We ran r²SCAN on V4C [I41/amd] and found that its average volume per atom is 11.8 Å^3/atom. We ran r²SCAN on GaCrSe3 [Pnma] and found that its average volume per atom is 24.1 Å^3/atom. When it is measured, the volume is 23.41 Å³/atom (diffraction). We ran r²SCAN on Sc5BSe4 [C2/m] and found that its average volume per atom is 19.4 Å^3/atom. When ordered InTe0.5Se0.5 [P-3m1] is calculated with r²SCAN+rVV10, the average volume per atom is 32.6 Å^3/atom. We ran r²SCAN on Cu2MgSiSe4 [I-42m] and found that its average volume per atom is 21.9 Å^3/atom. Experiment gives Cu2MgSiSe4 (Pmn21) a volume of 21.98 Å³/atom (293 K, diffraction). We ran r²SCAN on pyrochlore calcium pyrotantalate and found that its average volume per atom is 12.9 Å^3/atom. When Ca2Ta2O7 (Fd-3m) is measured, the volume is 12.67 Å³/atom (diffraction). When Ruddlesden-Popper Ba2ZrO4 [I4/mmm] is calculated with HSE, the average volume per atom is 16.8 Å^3/atom. Experiment gives it a volume of 17.16 Å³/atom (diffraction). When discandium carbide [R-3m] (spin polarisation off) is calculated with r²SCAN, the average volume per atom is 17.7 Å^3/atom. When CeAl4 [I4/mmm] is calculated with r²SCAN, the average volume per atom is 20.6 Å^3/atom. We ran r²SCANh on BaMg15Se8S8 [Fmm2] (spin polarisation off) and found that its average volume per atom is 25.3 Å^3/atom. We ran r²SCAN+rVV10 on Mg(SH)I [P63mc] and found that its average volume per atom is 22.7 Å^3/atom. We ran r²SCAN on CdGaBO4 [I-4] and found that its average volume per atom is 11.7 Å^3/atom. When MgZr8 [Cmcm] is calculated with GGA-PBEsol, the average volume per atom is 22.3 Å^3/atom. We ran r²SCAN on SmZnGe [P63/mmc] and found that its average volume per atom is 21.0 Å^3/atom. We ran r²SCAN on Nb36OsSi23 [Pmm2] and found that its average volume per atom is 15.9 Å^3/atom. We ran r²SCANh on LiBa8Zn7As8F8 [I-4m2] and found that its average volume per atom is 21.4 Å^3/atom. When Rb4LaSb3O8 [P-3m1] (spin polarisation off) is calculated with r²SCAN, the average volume per atom is 21.2 Å^3/atom. We ran r²SCAN on Bi2MgMnO6 [P21/c] and found that its average volume per atom is 11.6 Å^3/atom. We ran r²SCAN on AgZn2GaO4 [Pmn21] and found that its average volume per atom is 12.7 Å^3/atom. We ran HSE on La3NdO6 [R-3] and found that its average volume per atom is 18.1 Å^3/atom. When LuSc2N3 [P-3m1] is calculated with r²SCAN, the average volume per atom is 12.0 Å^3/atom. When Ag2CdSnTe4 [I-4] is calculated with r²SCAN+rVV10, the average volume per atom is 33.3 Å^3/atom. We ran r²SCAN on Ba2HfO4 [Pbam] and found that its average volume per atom is 16.8 Å^3/atom. When monoclinic hafnium(IV) oxide [P21/c] is calculated with HSE, the average volume per atom is 11.6 Å^3/atom. In the lab, it shows a volume of 11.53 Å³/atom (diffraction). When TlHo3Te2 [Immm] is calculated with r²SCAN+rVV10, the average volume per atom is 28.5 Å^3/atom. When oxyapatite Sr10O(PO4)6 is calculated with HSE, the average volume per atom is 14.8 Å^3/atom. When Mg4Hg3SnSi8P16 [I-4] is calculated with r²SCANh, the average volume per atom is 21.1 Å^3/atom. When Ni8GeSi7 [P-1] is calculated with r²SCAN, the average volume per atom is 12.1 Å^3/atom. We ran optB86b-vdW on ilmenite-type zinc tin trioxide and found that its average volume per atom is 11.6 Å^3/atom. When KNaMg2Si4O10F2 [C2/m] is calculated with r²SCAN, the average volume per atom is 12.1 Å^3/atom. Measurements on it find a volume of 12.02 Å³/atom (diffraction). When Ti3Sn2O10 [P-421m] is calculated with r²SCAN, the average volume per atom is 11.1 Å^3/atom. We ran r²SCAN on Y11Al20MoO48 [F222] and found that its average volume per atom is 10.7 Å^3/atom.